Simulation summary

PBE+rVV10L run on BiCuOTe(100) in P4/nmm, 8.0 Å thin film finished: ionisation energy = 3.8 eV
HSEsol run on enargite-type copper thiophosphate finished: theoretical widest band gap in the vicinity of the Fermi level = 2.221 eV, theoretical energy separation between the highest filled and lowest empty states = 2.221 eV
PET-OMat-S (machine-learned potential) run on indium arsenide in P3m1, neutral indium vacancy, 36-atom supercell, As-rich conditions finished: formation energy E_f = 2.6 eV
DFT (PBE) run on Cu3Sn(0001) in P63/mmc, 8.6 Å thin film finished: DOS near EF (about ±0.2 eV) = 0.283 states/eV per atom
DFT-LDA run on yttrium(III) selenide in R-3m, 2D sheet, 3 layers thick finished: cleavage energy Ecl = 0.2 J/m2
DFT (PBE) run on cubic BaZrO3 in Pm-3m finished: longitudinal sound speed in the polycrystalline material = 6.726 km s⁻¹, aggregate shear-wave velocity VS = 3.917 km s⁻¹, elastic-constant Debye temperature TD = 522.3 K [observed: Debye temperature 544 K (from elastic constants, ultrasonic pulse echo)]
PET-OMat-S (machine-learned potential) run on AgAu3 in P-3m1 finished: ΔEf = 0.0 eV/atom
DFT (PBE) run on Cs2PbCdCl6 in P4/mmm finished: ΔEf = -1.5 eV/atom